AgAsSe2 (#148) by r2SCAN+rVV10 → volume 24 Å³/atom [lab value: AgAsSe2 (R-3m): volume = 22.54 Å³/atom (diffraction)]